Compound & Space group & System & Functional & Remark & Result & experiment \\
\hline
InYAl2N4 & P-42m & - & DFT-PBE & - & softest optical mode frequency at q = 0 (negative if unstable) 134.4 cm⁻¹; orientationally averaged electronic relative permittivity ε$_r$,∞ 6.329; directionally averaged long-wavelength refractive index 2.516 & - \\
CaNdV$_2$O$_5$ & P4/mmm, tetragonal & - & DFT-PBEsol & - & maximum site-projected spin moment 2.978 Bohr magnetons & - \\
LuScO$_3$ & R3m, rhombohedral & - & DFT-PBEsol & without LO-TO splitting & highest phonon wavenumber at q = 0 (without LO–TO splitting) 624 cm⁻¹ & - \\
ordered Mo$_{0.5}$W$_{0.5}$O$_3$ & Amm2, orthorhombic & +0.8% biaxial strain in the (001) plane & DFT-PBEsol & - & strain-induced change in total energy 1.602 meV atom⁻¹; mean in-plane normal stress in the tension-positive convention 2.288 GPa & - \\
SnWO$_5$ & Pm, monoclinic & - & DFT-PBEsol & doubtful & electron effective mass 0.47 mₑ & - \\
YAlN$_2$ & P4/mmm, tetragonal & on the lattice of ScAlN2 & SCAN & without LO-TO splitting & highest phonon wavenumber at q = 0 (without LO–TO splitting) 790 cm⁻¹ & - \\
cubic NaTaO$_3$ & - & - & DFT-PBE & doubtful & directionally averaged hole effective mass (harmonic mean) 1.548 mₑ & - \\
CsInClBr & P4mm, tetragonal & - & DFT-PBEsol & - & electron effective mass 0.32 mₑ & - \\
HfSiGe2 & P3m1 & - & DFT-PBEsol & - & V/N 24.1 Å3/atom & - \\
Ru$_3$Cu$_3$Al$_2$ & R-3m, rhombohedral & - & DFT-PBE & - & theoretical energy gap 0.00 eV & - \\
YLuScAlO$_6$ & R3, rhombohedral & on the lattice of LuInScAlO6 & DFT-PBEsol & - & directionally averaged hole effective mass (harmonic mean) 1.902 mₑ & - \\
Ge$_7$Si$_5$ & Cm, monoclinic & +1.5% shear strain between [001] and [010] & GFN1-xTB (tight binding) & - & strain-induced change in total energy 0.571 meV atom⁻¹; shear stress τ 0.523 GPa & - \\
Al$_7$P$_3$As$_4$ & C2, monoclinic & +2% biaxial strain in the (001) plane & DFT-PBE & - & unit cell dimension a 12.84 Å; b lattice parameter 5.746 Å; cell parameter along the c axis 8.765 Å; crystal density 3.013 g/cm^3; nearest-neighbor distance averaged over all atoms 2.432 Å; shortest center-to-vertex distance in the As coordination polyhedron 2.483 Å & - \\
InNbS$_2$Se$_2$ & Pm, monoclinic & +1.5% uniaxial strain along [001], other dimensions held & PBE+D3(BJ) & doubtful & DOS within ~0.2 eV of E$_F$ 0.247 states/eV per atom & - \\
CoTe & P6$_3$/mmc, hexagonal & +0.75% biaxial strain in the (0001) plane & PBE+SOC & - & Fermi-level density of states 0.862 states/eV per atom & - \\
LiAuTe & Fddd, orthorhombic & - & PBE+D3(BJ) & - & electron effective mass 0.37 mₑ & - \\
ordered Ga$_{0.6}$Al$_{0.4}$N & R3m, rhombohedral & +1.5% biaxial strain in the (0001) plane & DFT-r2SCAN & - & V/N 11.3 Å3/atom & - \\
ZrMoN2 & R-3m & - & DFT-PBEsol & - & DOS within ~0.2 eV of E$_F$ 0.532 states/eV per atom & - \\
CoNiCu & Imm2, orthorhombic & - & DFT-PBE & - & net spin moment 0.75 μB per atom & - \\
Ga3PAs2 & Pmm2 & +1% biaxial strain in the (100) plane & DFT-PBEsol & - & V/N 22.1 Å3/atom & - \\
α-NaVO$_3$ & - & -2% biaxial strain in the (001) plane & r²SCANh & - & theoretical energy gap 4.38 eV & unstrained NaVO3 (C2/c): band gap 3.1 eV (powder, 295 K, diffuse reflectance) \\
linnaeite (Co$_3$S$_4$) & - & - & DFT-r2SCAN & - & DOS within ~0.4 eV of E$_F$ 0.639 states/eV per atom & - \\
CeOSe & F-43m, cubic & - & DFT (LDA) & - & enthalpy of formation -1.97 eV atom⁻¹ & - \\
Mn$_3$Co$_3$Ga$_2$ & P-4m2, tetragonal & - & PET-OMat-S (machine-learned potential) & - & V/N 12.4 Å3/atom & - \\
pyrite-type RuSe$_2$ & - & - & DFT-HSE06 & - & theoretical energy gap 1.16 eV & band gap 0.9 eV \\
Fe$_2$PCl & P4mm, tetragonal & -2% uniaxial strain along [110] & r²SCAN+rVV10 & - & net spin moment 1.28 μB per atom & - \\
AlInN2 & Pmma & - & HSE06@PBE & - & theoretical energy gap 1.66 eV & Al0.5In0.5N (alloy, wurtzite, P63mc): optical gap 2.56 eV (film, sputtered on sapphire, degenerate n-type 10^20-10^21 cm-3, Burstein-Moss shifted) \\
Ti$_8$C$_5$ & R-3m, rhombohedral & -3.6% biaxial strain in the (0001) plane & GFN1-xTB (tight binding) & - & V/N 11.4 Å3/atom & - \\
BaCdF4 & P4/mmm & - & PET-MAD-S 1.6 (machine-learned potential) & - & softest optical mode frequency at q = 0 (negative if unstable) 88.42 cm⁻¹ & - \\
Ca$_6$AuIn & C2/m, monoclinic & - & PET-OMAD-S (machine-learned potential) & without LO-TO splitting & highest phonon wavenumber at q = 0 (without LO–TO splitting) 191 cm⁻¹ & - \\
VTiCN & P4/mmm & - & DFT-PBEsol & - & unit cell dimension a 2.965 Å; cell parameter along the c axis 4.142 Å; crystal density 5.694 g/cm^3; nearest-neighbor distance averaged over all atoms 2.071 Å; shortest center-to-vertex distance in the C coordination polyhedron 2.071 Å; largest C–ligand distance in the first coordination shell 2.096 Å & - \\
Al$_3$P$_2$As & P3m1, trigonal & - & GFN1-xTB (tight binding) & - & V/N 21.5 Å3/atom & - \\